Simulation summary

compound, symmetry, system, experiment, functional, remark, result
L12 Pd3Sn, -, (111)-plane biaxial strain: +1.5%, unstrained Pd3Sn (Pm-3m): a = 3.967 Å (diffraction), r²SCAN, -, lattice constant a 4.023 angstrom; mass per unit volume 11.17 g/cm³; average nearest-neighbor distance ⟨d_NN⟩ 2.818 angstrom; shortest Sn–neighbor distance in the first coordination shell 2.818 angstrom; longest center-to-vertex distance in the Sn coordination polyhedron 2.872 angstrom; strain component in the direction normal to (111) -1.343 %
InGa5N6, P31m, -, -, r²SCAN, -, lattice constant a 5.619 angstrom; c-axis length 5.264 angstrom; mass per unit volume 6.316 g/cm³; average nearest-neighbor distance ⟨d_NN⟩ 1.959 angstrom; average distance between Ga and its 4 nearest neighbours 1.954 angstrom
TlSbF6, C2/m, +1% biaxial strain in the (001) plane, -, GGA-PBEsol, -, lattice constant a 8.434 angstrom; b lattice parameter 7.063 angstrom; c-axis length 5.782 angstrom; mass per unit volume 4.639 g/cm³; average nearest-neighbor distance ⟨d_NN⟩ 2.020 angstrom; shortest Sb–neighbor distance in the first coordination shell 1.906 angstrom
Ga7P3As2Sb2, R3m, -, -, r²SCAN, -, lattice constant a 4.037 angstrom; c-axis length 69.36 angstrom; mass per unit volume 4.959 g/cm³; average nearest-neighbor distance ⟨d_NN⟩ 2.434 angstrom
SnSi2Ge3, Cm, (001)-plane biaxial strain: -2%, -, r²SCAN, -, lattice constant a 13.17 angstrom; b lattice parameter 3.971 angstrom; c-axis length 5.796 angstrom; mass per unit volume 4.743 g/cm³; average nearest-neighbor distance ⟨d_NN⟩ 2.405 angstrom; shortest Sn–neighbor distance in the first coordination shell 2.578 angstrom
CsAlSe3, Cc, -, -, HSE, doubtful: two programs disagree under PBEsol, lattice constant a 8.373 angstrom; longest center-to-vertex distance in the Cs coordination polyhedron 4.070 angstrom
Pt3SSe2Te3, P3m1, +1% axial strain in the [1-100] direction, -, r2SCAN+D3(BJ), -, lattice constant a 3.897 angstrom; c-axis length 15.37 angstrom; mass per unit volume 9.569 g/cm³; average nearest-neighbor distance ⟨d_NN⟩ 2.580 angstrom; shortest Te–neighbor distance in the first coordination shell 2.624 angstrom; longest center-to-vertex distance in the Te coordination polyhedron 2.646 angstrom
Sr2AlNbO6 (strontium aluminum niobate), I4/m, -, -, GGA-PBEsol, -, lattice constant a 5.486 angstrom; c-axis length 7.774 angstrom; mass per unit volume 5.551 g/cm³; average nearest-neighbor distance ⟨d_NN⟩ 2.068 angstrom; shortest Al–neighbor distance in the first coordination shell 1.909 angstrom; longest center-to-vertex distance in the Al coordination polyhedron 1.910 angstrom
AuSnSb2, Cmmm, at 2 GPa, -, GGA-PBEsol, -, lattice constant a 5.838 angstrom; b lattice parameter 8.160 angstrom; c-axis length 4.124 angstrom; mass per unit volume 9.453 g/cm³; average nearest-neighbor distance ⟨d_NN⟩ 2.794 angstrom; shortest Au–neighbor distance in the first coordination shell 2.752 angstrom
GaGeS, C2/m, -, -, rVV10, -, lattice constant a 6.655 angstrom; b lattice parameter 3.861 angstrom; c-axis length 11.11 angstrom; mass per unit volume 4.141 g/cm³; average nearest-neighbor distance ⟨d_NN⟩ 2.421 angstrom; average distance between S and its 3 nearest neighbours 2.429 angstrom
LaHfNbO6, P-31c, -, -, r²SCAN, -, lattice constant a 5.393 angstrom; c-axis length 10.23 angstrom; mass per unit volume 6.526 g/cm³; average nearest-neighbor distance ⟨d_NN⟩ 2.055 angstrom; shortest Hf–neighbor distance in the first coordination shell 2.077 angstrom; longest center-to-vertex distance in the Hf coordination polyhedron 2.077 angstrom
VFe4AlSi2, R-3m, -, -, HSE, -, lattice constant a 3.899 angstrom; c-axis length 19.15 angstrom; mass per unit volume 7.065 g/cm³; average nearest-neighbor distance ⟨d_NN⟩ 2.372 angstrom; shortest V–neighbor distance in the first coordination shell 2.364 angstrom; longest center-to-vertex distance in the V coordination polyhedron 2.376 angstrom
IrCuAl2, Cmme, -, "a = 5.065 Å (X-ray powder diffraction, on the paper's own axes)", r²SCAN, -, lattice constant a 5.069 angstrom; b lattice parameter 8.055 angstrom; c-axis length 5.206 angstrom; mass per unit volume 9.677 g/cm³; average nearest-neighbor distance ⟨d_NN⟩ 2.542 angstrom
FeSn (iron monostannide), Cmmm, -, -, r²SCAN, -, lattice constant a 5.314 angstrom; b lattice parameter 9.187 angstrom; c-axis length 4.512 angstrom; mass per unit volume 7.897 g/cm³; average nearest-neighbor distance ⟨d_NN⟩ 2.678 angstrom; average distance between Sn and its 6 nearest neighbours 2.703 angstrom
TiMo3S2Se6, P3m1, (0001)-plane biaxial strain: -1.5%, -, r2SCAN+D3(BJ), -, lattice constant a 3.256 angstrom; c-axis length 25.67 angstrom; mass per unit volume 6.157 g/cm³; average nearest-neighbor distance ⟨d_NN⟩ 2.479 angstrom; shortest Ti–neighbor distance in the first coordination shell 2.503 angstrom; longest center-to-vertex distance in the Ti coordination polyhedron 2.509 angstrom
InGa2AlP4, P-4m2, -, -, r²SCAN, -, lattice constant a 3.930 angstrom; c-axis length 11.18 angstrom; mass per unit volume 3.896 g/cm³; average nearest-neighbor distance ⟨d_NN⟩ 2.392 angstrom; shortest P–neighbor distance in the first coordination shell 2.372 angstrom; longest center-to-vertex distance in the P coordination polyhedron 2.519 angstrom
Ag2VAsO6, P-1, -, -, r²SCAN, -, lattice constant a 6.377 angstrom; b lattice parameter 6.424 angstrom; c-axis length 7.099 angstrom; mass per unit volume 5.561 g/cm³; average nearest-neighbor distance ⟨d_NN⟩ 1.783 angstrom
SrCaPd2O6, Amm2, -, -, HSE, -, lattice constant a 7.429 angstrom; b lattice parameter 3.104 angstrom; c-axis length 10.07 angstrom; mass per unit volume 6.243 g/cm³; average nearest-neighbor distance ⟨d_NN⟩ 2.074 angstrom
CsRbAuI, F-43m, -, -, HSE, -, lattice constant a 8.901 angstrom; mass per unit volume 5.107 g/cm³; average nearest-neighbor distance ⟨d_NN⟩ 3.854 angstrom
Hf2V3Pt, R-3m, -1.5% uniaxial strain along [0001], -, r²SCAN, -, lattice constant a 5.107 angstrom; c-axis length 12.90 angstrom; mass per unit volume 12.05 g/cm³; average nearest-neighbor distance ⟨d_NN⟩ 2.710 angstrom; shortest Hf–neighbor distance in the first coordination shell 2.997 angstrom; longest center-to-vertex distance in the Hf coordination polyhedron 3.229 angstrom
TlCdRhCl6, P312, -, -, HSE, -, lattice constant a 6.545 angstrom; c-axis length 7.107 angstrom; mass per unit volume 3.983 g/cm³; average nearest-neighbor distance ⟨d_NN⟩ 2.478 angstrom
TaNbVN3, P3, -, -, r²SCAN, -, lattice constant a 5.112 angstrom; c-axis length 5.657 angstrom; mass per unit volume 9.517 g/cm³; average nearest-neighbor distance ⟨d_NN⟩ 2.050 angstrom
NaO2Cl, C2/c, -0.5% axial strain in the [001] direction, "NaO2Cl (C2/c): b = 6.442 Å (diffraction, on the paper's own axes); unstrained NaO2Cl (C2/c): density = 2.5 g/cm³", r²SCAN, -, lattice constant a 6.525 angstrom; b lattice parameter 6.385 angstrom; c-axis length 6.398 angstrom; mass per unit volume 2.556 g/cm³; average nearest-neighbor distance ⟨d_NN⟩ 1.776 angstrom; shortest Na–neighbor distance in the first coordination shell 2.384 angstrom
2H-molybdenum ditelluride, P6_3/mmc, -1% axial strain in the [0001] direction, "unstrained MoTe2 (2H, P63/mmc): a = 3.519, c = 13.964 Å (slightly Te-deficient, MoTe2-x with x 0.01-0.1); unstrained MoTe2 (hexagonal, P63/mmc): density = 7.7 g/cm³ (298 K)", r2SCAN+rVV10, -, lattice constant a 3.549 angstrom; c-axis length 14.06 angstrom; mass per unit volume 7.602 g/cm³; average nearest-neighbor distance ⟨d_NN⟩ 2.723 angstrom; shortest Te–neighbor distance in the first coordination shell 2.723 angstrom; longest center-to-vertex distance in the Te coordination polyhedron 2.723 angstrom
Ge2Si, P3m1, -, -, r²SCAN, -, lattice constant a 3.950 angstrom; c-axis length 9.672 angstrom; mass per unit volume 4.405 g/cm³; average nearest-neighbor distance ⟨d_NN⟩ 2.407 angstrom
MgCdPb2P4, I-4, -, -, r²SCAN, -, lattice constant a 5.992 angstrom; c-axis length 11.92 angstrom; mass per unit volume 5.235 g/cm³; average nearest-neighbor distance ⟨d_NN⟩ 2.568 angstrom
Bi2O2S (bismuth oxysulfide), Pnnm, -, "a = 3.874 Å (X-ray diffraction, on the paper's own axes)", GGA-PBEsol, -, lattice constant a 3.824 angstrom; b lattice parameter 11.90 angstrom; c-axis length 3.819 angstrom; mass per unit volume 9.208 g/cm³; average nearest-neighbor distance ⟨d_NN⟩ 2.446 angstrom
Mo2SeTe3, Pm, -3% uniaxial strain along [100], -, r2SCAN+D3(BJ), -, lattice constant a 6.111 angstrom; b lattice parameter 3.448 angstrom; c-axis length 7.053 angstrom; mass per unit volume 7.304 g/cm³; average nearest-neighbor distance ⟨d_NN⟩ 2.633 angstrom; shortest Se–neighbor distance in the first coordination shell 2.507 angstrom
LiZnN, F-43m, -1% uniaxial strain along [111], "unstrained LiZnN (antifluorite type, F-43m): density = 4.61 g/cm³; unstrained LiZnN (C1_b, F-43m): a = 4.877 Å (ordered)", GGA-PBEsol, -, lattice constant a 4.851 angstrom; mass per unit volume 5.022 g/cm³; average nearest-neighbor distance ⟨d_NN⟩ 2.083 angstrom; shortest Zn–neighbor distance in the first coordination shell 2.086 angstrom; longest center-to-vertex distance in the Zn coordination polyhedron 2.105 angstrom; average transverse strain 0.253 %
rhombohedral tungsten disulfide, -, -, "a = 3.16, c = 18.45 Å (3R), density = 7.73 g/cm³ (3R)", rev-vdW-DF2, -, lattice constant a 3.174 angstrom; c-axis length 18.54 angstrom; mass per unit volume 7.638 g/cm³; average nearest-neighbor distance ⟨d_NN⟩ 2.417 angstrom; shortest S–neighbor distance in the first coordination shell 2.417 angstrom; longest center-to-vertex distance in the S coordination polyhedron 2.418 angstrom
La6InAgZn4, I4/mmm, +1.2% uniaxial strain along [001], -, r²SCAN, -, lattice constant a 5.337 angstrom; c-axis length 23.19 angstrom; mass per unit volume 6.624 g/cm³; average nearest-neighbor distance ⟨d_NN⟩ 3.268 angstrom; shortest Ag–neighbor distance in the first coordination shell 3.389 angstrom; longest center-to-vertex distance in the Ag coordination polyhedron 3.942 angstrom
CuGeP2, I-42d, (001)-plane biaxial strain: +2%, -, r²SCAN, -, lattice constant a 5.431 angstrom; c-axis length 10.24 angstrom; mass per unit volume 4.358 g/cm³; average nearest-neighbor distance ⟨d_NN⟩ 2.287 angstrom; shortest Ge–neighbor distance in the first coordination shell 2.350 angstrom; longest center-to-vertex distance in the Ge coordination polyhedron 2.350 angstrom